DFT results

MACE-MPA-0 (machine-learned potential) run on Ce2Pt2CdPb (Cm), biaxial ε∥ = +4.5%, (001) plane finished: elastic strain energy = 31.02 meV per atom, mean in-plane stress (negative in compression) = 3.979 GPa
DFT-PBEsol run on Si2CN4 (Aea2), biaxial ε∥ = -1.2%, (001) plane finished: a = 5.437 Å, lattice parameter b = 13.81 Å, unit-cell parameter c = 4.885 Å, crystal density = 2.249 g/cm3, mean nearest-neighbour distance = 1.490 Å, min. Si–1NN distance = 1.681 Å [measured: Si2CN4 (Aea2): a = 5.44, b = 13.58, c = 4.81 Å (powder, diffraction, on the paper's own axes)]
DFT-PBEsol run on TaVCN (R3m) finished: D(E) averaged from about 0.2 eV below to about 0.2 eV above EF = 0.424 states/eV per atom, average Fermi velocity = 4.731 10⁵ m/s
RPBE run on MnRu2NiAl4 (Cmmm) finished: net magnetic moment μ = 0.27 μB/atom
DFT-PBE run on Al2O3 (Pna21), -1.2% biaxial strain in the (010) plane finished: me* = 0.37 m₀
SevenNet-0+D3(BJ) (machine-learned potential) run on HfZrSi2O8 (I-4m2) finished: cell volume per atom = 11.0 Å^3/atom
HSEsol run on Mn4O3S3 (R32), biaxial ε∥ = -1.5%, (0001) plane finished: maximum atom-resolved spin moment = 4.382 μB
DFT-PBEsol run on ZnSiO3 (Cm), +1% biaxial strain in the (001) plane finished: cell volume per atom = 10.1 Å^3/atom [measured: unstrained ZnSiO3 (C2/c): volume = 11.05 Å³/atom (diffraction)]
HSE06@PBE run on W2SeTe3 (P3m1), -0.8% biaxial strain in the (0001) plane finished: theoretical minimum direct band gap = 1.497 eV
PET-OMat-S (machine-learned potential) run on Zr2VRu3Si3 (Amm2), strained +1.8% in shear between [100] and [010] finished: elastic strain energy = 1.773 meV per atom, shearing stress = 2.057 GPa
PBE+D3(BJ) run on NbTi2MoS8 (P-6m2), under uniaxial strain of +1.6% in the [11-20] direction, other dimensions fixed finished: D(E) averaged from about 0.4 eV below to about 0.4 eV above EF = 0.412 states/eV per atom, elastic strain energy = 2.263 meV per atom, uniaxial stress (tension positive) = 2.734 GPa
DFT-HSE06 run on lead zirconate (P4mm) finished: theoretical energy gap = 3.18 eV
DFT-r2SCAN run on AgCu2Br3 (Cmcm) finished: me* = 0.32 m₀
SevenNet-0 (machine-learned potential) run on Sb2TaOsO8 (I-4) finished: E_form = -1.51 eV atom⁻¹
HSE06@PBE run on ordered Sn0.5Si0.5O2 (P2) finished: theoretical energy gap = 4.02 eV
optB88-vdW run on gallium nitride (Fmm2), under 1.5 GPa pressure (remark: without LO-TO splitting) finished: top zone-centre optical mode = 711 1/cm [measured: GaN (F-43m) at ambient pressure: highest zone-centre phonon = 552 cm⁻¹]
DFT-r2SCAN run on ordered Zr0.5Hf0.5C (Pmmn) finished: cell volume per atom = 12.8 Å^3/atom
PBE+D3(BJ) run on In3GaSe3S (P3m1), biaxial ε∥ = +0.8%, (0001) plane finished: elastic strain energy = 0.827 meV per atom, mean in-plane stress (negative in compression) = 0.649 GPa
DFT-PBE run on lithium niobite (P6_3/mmc), -2.4% uniaxial deformation along [0001] finished: cell volume per atom = 9.7 Å^3/atom [measured: unstrained LiNbO2 (P63/mmc): volume = 9.66 Å³/atom (diffraction)]
DFT-PBEsol run on M'-lutetium tantalate (P2/c), +1.5% uniaxial deformation along [010] finished: theoretical minimum direct band gap = 4.359 eV
DFT (LDA) run on LaYGa2O6 (P4/mmm) finished: hole eff. mass (directional harmonic avg.) = 0.840 m₀
PBE+D3(BJ) run on ordered In0.5Ga0.5Se (R3m) (remark: without LO-TO splitting) finished: top zone-centre optical mode = 268 1/cm
DFT-PBEsol run on manganese sulfide (R-3m), biaxial ε∥ = -1.5%, (10-10) plane finished: cell volume per atom = 15.6 Å^3/atom [measured: unstrained MnS (F-43m): volume = 21.95 Å³/atom (diffraction)]
rev-vdW-DF2 run on Ge4OS3 (Pm), -0.8% uniaxial deformation along [010] finished: longest Ge–neighbour distance in the first coordination sphere = 2.538 Å, average transverse strain = 0.409 %
GFN1-xTB (tight binding) run on ordered Ge0.25Si0.75 (P-4m2), under biaxial strain of +2% in the (100) plane, other dimensions fixed (remark: without LO-TO splitting) finished: top zone-centre optical mode = 408 1/cm [measured: Ge0.25Si0.75 (diamond-type random alloy, Fd-3m): highest zone-centre phonon = 502 cm⁻¹ (film, 300 K, Raman scattering)]
rev-vdW-DF2 run on PbGe2C (P3m1), at 2 GPa finished: D(E) averaged from about 0.2 eV below to about 0.2 eV above EF = 0.469 states/eV per atom, average Fermi velocity = 7.079 10⁵ m/s
r²SCAN+rVV10 run on Ba2CaTi3O9 (P-3m1) finished: E_form = -3.47 eV atom⁻¹
DFT-PBEsol run on AlTaC2 (P4/mmm) finished: crystal density = 9.294 g/cm3, mean nearest-neighbour distance = 2.176 Å, a = 3.078 Å, unit-cell parameter c = 4.375 Å, Al-site bond length averaged over the 6 nearest neighbours = 2.180 Å
DFT-PBE run on RuMoN2 (R-3m) finished: crystal density = 9.392 g/cm3, mean nearest-neighbour distance = 2.151 Å, a = 3.195 Å, unit-cell parameter c = 13.51 Å, Ru-site bond length averaged over the 6 nearest neighbours = 2.140 Å
DFT-PBE run on HgCuAl2O4 (P-6m2) finished: D(E) averaged from about 0.2 eV below to about 0.2 eV above EF = 0.229 states/eV per atom, spin polarisation near the Fermi level = -39.18 %, maximum atom-resolved spin moment = 0.213 μB
DFT-PBEsol run on WMo2S6 (P3m1), under uniaxial strain of +2% in the [11-20] direction, other dimensions fixed (remark: doubtful) finished: me* = 0.65 m₀
DFT-PBEsol run on zirconium silicate (R-3m) finished: crystal density = 5.427 g/cm3, mean nearest-neighbour distance = 1.958 Å, a = 3.526 Å, unit-cell parameter c = 15.63 Å, Si-site bond length averaged over the 8 nearest neighbours = 2.021 Å [measured: ZrSiO4 (zircon, I41/amd): density = 4.6 g/cm³ (pycnometry)]